Simulation summary

Within r²SCAN, Se substituting for P (site 2 of 2) in Ga4NP2As [Cm] (1 in 8) is found to have a substitution energy of 0.23 eV.
Within mBEEF, Zn4HgS4Se [Imm2, No. 44] is found to have a calculated smallest direct gap of 1.714 eV.
A thin (0001)-oriented layer of iron (Fe) (~8 Å thick, outermost Fe replaced by In) was studied in AM05, where its calculated band gap equals 0.00 eV.
Within r²SCAN, a substitutional Ge impurity at the P site in potassium difluorophosphate (KPO2F2) [Pnma, No. 62] (sublattice concentration 1/4) (remark: doubtful: two programs disagree under PBEsol) is found to have a substitution energy of 4.98 eV.
Within r²SCAN, a neutral O vacancy defect (5-fold site) in Ta3Ba4LiO12 [Im-3m, No. 229] (calculated in a cell of 40 atoms) (remark: doubtful: the moment doesn't fit the electron count, so bands are partly filled on this k-mesh) is found to have a net spin moment of the cell of 1.551 μB and a largest spin moment on one atom of 0.144 μB.
A substitutional Pb impurity at the Sr site in TaSr6O8 [Fm-3m, No. 225] (sublattice concentration 1/12) was studied in PET-OMat-S (machine-learned potential), where its substitution energy equals 2.49 eV.
A substitutional Si impurity at the Ga site in GaNiPdMn [I-4m2, No. 119] (12.5% Si-doped) was studied in r²SCAN, where its density of states within about 0.4 eV of the Fermi level equals 0.390 states/eV per atom, its spin polarisation near the Fermi level equals -4.42 %, its net spin moment of the cell equals 36.12 μB and its largest spin moment on one atom equals 3.954 μB.
radium telluride (RaTe) [Fm-3m, No. 225] was studied in HSE, where its bulk modulus equals 28 GPa.
As measured, GeS2 (I-42d) has a = 5.48, c = 9.14 Å (II). As measured, GeS2 (orthorhombic, Fdd2) has a density of 2.94 g/cm³ (single crystal). germanium(IV) sulfide-II was studied in GGA-PBEsol, where its lattice constant a equals 5.578 Å, its lattice constant c equals 9.032 Å, its density equals 3.232 g/cm³, its mean distance to the nearest neighbour equals 2.237 Å and its mean distance from S to its 2 nearest neighbours equals 2.237 Å.
Within r2SCAN+rVV10, a neutral Se vacancy defect in MoTiSeTe3 [P-1, No. 2] (24-atom simulation cell, with respect to the elemental phases) is found to have a defect formation energy of 2.47 eV.
Experiment gives HfCuKS3 (Cmcm) an optical gap of 1.7 eV (roughly, at an unstated temperature, by diffuse reflectance, on a powder). A substitutional Ti impurity at the Hf site in HfCuKS3 [Cmcm, No. 63] (sublattice concentration 1/6) was studied in r²SCAN, where its calculated widest gap near the Fermi level equals 0.492 eV and its calculated gap between filled and empty levels equals 0.492 eV.
Within TM, a substitutional Zr impurity at the Nb site in niobium monosulfide (NbS) [P-3m1, No. 164] (sublattice concentration 1/18) (remark: doubtful: it includes the strain energy of another functional's geometry) is found to have a substitution energy of -1.24 eV.